Calculated properties

Formula & Space group & Case & Theory & Result & observed \\
\hline
wurtzite indium(III) antimonide & P6$_{3}$mc & biaxially strained by -1% in the (0001) plane & DFT (PBEsol) & lowest zone-center optical phonon frequency (negative if imaginary) 27.04 cm⁻¹ & - \\
alpha-chromic oxide & - & biaxially strained by -2% in the (10$\bar{1}$0) plane & WC & calculated direct gap E$_{g}$,dir 1.636 eV & Cr2O3 (corundum, R-3c): smallest direct gap = 3.2 eV (film, 300 K, UV-Vis-IR absorption) \\